When cubic strontium titanate in Pm-3m (+1% [001] uniaxial strain) is calculated with r2SCAN+D3(BJ), the cell volume per atom is 11.9 A^3/atom. As measured, unstrained SrTiO3 (Pm-3m) has a volume of 11.91 Å³/atom (diffraction).
When a two-dimensional (2D) nanosheet of HfTiS2Se2 (uniaxial strain εxx = +0.5%, x ∥ shortest lattice vector) is calculated with r²SCAN, the electron affinity is 5.46 eV.
When NbReB in Fmmm (-1.5% [001] uniaxial strain) is calculated with GGA-PBE, the cell volume per atom is 12.5 A^3/atom.
When Ru2MoCN2 in P3m1 is calculated with PET-MAD-S 1.6 (machine-learned potential), the ΔEf is 0.31 eV per atom.
When ordered ZrS1.5Se0.5 in P3m1 is calculated with PBE+D3(BJ), the cell volume per atom is 22.7 A^3/atom.
When ordered Cd0.25Mg0.75S in Amm2 is calculated with GGA-PBEsol, the cell volume per atom is 24.1 A^3/atom.
We ran GGA-PBE on NbAl2 in Fm-3m (remark: doubtful) and found that its average Fermi velocity is 3.735 10⁵ m/s.
When Tl-2201 (Tl-2201) in I4/mmm (biaxially strained by -1.5% in the (100) plane) is calculated with GGA-PBE (remark: doubtful), the near-Fermi-level density of states (DOS, window half-width ≈ 0.4 eV) is 0.128 states/eV per atom.
When ordered Hf0.5Zr0.5S2 in P-3m1 (biaxially strained by +3% in the (0001) plane) is calculated with SevenNet-l3i5+D3(BJ) (machine-learned potential), the E_strained − E_unstrained is 18.05 meV per atom and the mean in-plane normal stress in the tension-positive convention is 4.233 GPa.
We ran GGA-PBE on Co3Ir2Si10 in C2/m and found that its calculated energy band gap is 0.00 eV.
When In2Si2O7 in C2/m (at 6 GPa) is calculated with rSCAN, the cell volume per atom is 11.6 A^3/atom. Experimentally, In2Si2O7 (C2/m) at ambient pressure has a volume of 11.89 Å³/atom (300 K, diffraction).
When ScZnGaO4 in R3m is calculated with GGA-PBEsol, the mass density is 4.980 g/cm³, the mean nearest-neighbour distance is 1.991 Å, the a-axis length is 3.285 Å, the unit-cell edge length c is 26.12 Å and the Ga-site bond length averaged over the 6 nearest neighbours is 2.109 Å.
We ran rigid-ion Morse (force field) on zirconium germanate in I-4m2 (biaxially strained by +3% in the (110) plane) (remark: doubtful: it relaxed to a cell whose proportions differ from the given one's by over 8%) and found that its cell volume per atom is 12.7 A^3/atom. In the lab, unstrained ZrGeO4 (I41/a) shows a volume of 10.41 Å³/atom (diffraction).
When HfNb5N6 in P-6m2 is calculated with optB88-vdW, the near-Fermi-level density of states (DOS, window half-width ≈ 0.4 eV) is 0.237 states/eV per atom.
We ran PET-OMat-S (machine-learned potential) on PdNiGe2 in P2_1/m (-1.5% [010] uniaxial strain) and found that its cell volume per atom is 15.1 A^3/atom.
When GeSi11 in Cm is calculated with GGA-PBEsol, the a-axis length is 14.32 Å, the unit cell dimension b is 3.839 Å, the unit-cell edge length c is 9.189 Å, the mass density is 2.609 g/cm³, the mean nearest-neighbour distance is 2.351 Å and the angle between the a and c axes of the conventional cell is 106.0 deg.
When PdAuSn2 in P-3m1 (+1% [0001] uniaxial strain) is calculated with GGA-PBE, the cell volume per atom is 22.1 A^3/atom.
We ran HSE on a two-dimensional (2D) nanosheet of ScSbSe2Te (biaxially strained in plane by +0.5%) (remark: doubtful) and found that its valence band maximum below the vacuum level is 4.97 eV.
We ran PET-OMat-S (machine-learned potential) on HfZrSnGeO8 in Pm (-1% [001] uniaxial strain) and found that its E_strained − E_unstrained is 0.555 meV per atom and its stress along the uniaxial loading direction (positive for tension) is -1.454 GPa.
When ordered Ge0.5Si0.5S2 in I-4 is calculated with GW (G0W0@PBE), the calculated energy band gap is 3.83 eV.
When BaMn2Sb2 in I4/mmm is calculated with GGA-PBEsol, the maximum local spin moment is 3.511 μB. Measurements on BaMn2Sb2 (I4/mmm) find an ordered moment of 3.83 μB (tetragonal ThCr2Si2-type, single crystal, for Mn, 6 K, single-crystal neutron diffraction).
We ran GGA-PBE on BC8 silicon and found that its isotropic aggregate VS is 5.115 km/s and its θD from the mean sound velocity is 635.8 K. Experiment gives it a Debye temperature of 517 K (polycrystal, calorimetric, low-temperature heat capacity). Experiment gives Si (Fd-3m) a transverse speed of sound of 5.35 km/s (298 K, isotropic average from elastic moduli).
We ran SevenNet-l3i5 (machine-learned potential) on Ti7NiSi8 in Pm (biaxially strained by +2.4% in the (001) plane) and found that its cell volume per atom is 15.0 A^3/atom.
When CsKMgS2 in P-4m2 is calculated with r²SCAN, the calculated energy band gap is 2.51 eV.
We ran GGA-PBE on a two-dimensional (2D) nanosheet of germanium selenide (biaxially strained in plane by -1.5%) (remark: doubtful) and found that its calculated lowest direct bandgap is 0.772 eV.
We ran GGA-PBE on corundum-type gallium oxide (biaxially strained by -0.5% in the (11-20) plane) and found that its a-axis length is 5.052 Å, its unit-cell edge length c is 13.57 Å, its mass density is 6.197 g/cm³, its mean nearest-neighbour distance is 1.948 Å, its smallest first-neighbour distance of gallium is 1.947 Å and its longest center-to-vertex distance in the Ga coordination polyhedron is 2.111 Å. When unstrained Ga2O3 (corundum, R-3c) is measured, a = 4.982, c = 13.439 Å. When unstrained Ga2O3 (α, R-3c) is measured, the density is 6.44 g/cm³ (X-ray density).
When PtPd3Ge4 in Pm (biaxially strained by -3% in the (001) plane) is calculated with PBE+SOC, the near-Fermi-level density of states (DOS, window half-width ≈ 0.2 eV) is 0.321 states/eV per atom.
When RuCd2Al in Pm is calculated with GGA-PBE (remark: doubtful: it includes the strain energy of another functional's geometry), the ΔEf is 0.08 eV per atom.
We ran r²SCAN on Pt7PdGeSi7 in Pm (+0.75% [001] uniaxial strain) and found that its longest center-to-vertex distance in the Si coordination polyhedron is 2.903 Å and its mean transverse strain ε_trans is -0.253 %.
We ran GGA-PBEsol on HfNbN2 in P4/mmm ([100] axis strained by +2%, remaining dimensions unchanged) and found that its mean nearest-neighbour distance is 2.220 Å, its smallest first-neighbour distance of hafnium is 2.220 Å and its longest center-to-vertex distance in the Hf coordination polyhedron is 2.239 Å.
We ran SevenNet-0+D3(BJ) (machine-learned potential) on wurtzite gallium phosphide ([11-20] axis strained by +1%, remaining dimensions unchanged) and found that its lowest zone-centre optic mode frequency (negative when imaginary) is 78.13 cm-1.
When Na2PF in P3 (+1.5% [0001] uniaxial strain) is calculated with GGA-PBEsol, the mean transverse strain ε_trans is -0.617 %.